NaBaCrF6 (P-31c) by PBE+U -> lattice constant a 5.687 Å, lattice constant c 10.82 Å
SnSiC2 (P6_3mc), -2.4% biaxial strain parallel to (0001), zero out-of-plane strain by PET-OMAD-S+D3(BJ) (machine-learned potential) -> energy relative to the unstrained cell 20.11 meV/atom, mean in-plane stress, positive in tension -11.22 GPa
Pb2ZrGeO6 (Pmm2) by PBE -> mean electron effective mass 0.75 m_e
HfZrTi2O8 (P422), -4.5% strain applied along the [110] axis by MACE-MPA-0 (machine-learned potential) -> volume 10.7 Å³/atom
brookite titanium dioxide, +2.4% isotropic strain within the (001) plane by GFN1-xTB (tight binding) -> volume 9.9 Å³/atom; vs lab value: unstrained TiO2 (Pbca): volume 10.72 Å³/atom (diffraction)
AuAgBrI (P3m1) by PBE+D3 -> volume 28.0 Å³/atom
Cr2Tl (I4/mmm), +0.5% strain applied along the [001] axis by PBEsol -> density of states within about 0.2 eV of the Fermi level 0.931 states/eV per atom, mean Fermi velocity 2.968 10⁵ m/s, energy relative to the unstrained cell 0.048 meV/atom, uniaxial stress, positive in tension 0.325 GPa
LiZrNbAg (Pmm2), +1% biaxial strain in the (100) plane by PBE -> lattice constant a 2.756 Å, lattice constant b 4.496 Å, lattice constant c 11.97 Å, density 6.694 g/cm³, mean distance to the nearest neighbour 2.696 Å, shortest distance from Li to its first shell of neighbours 2.626 Å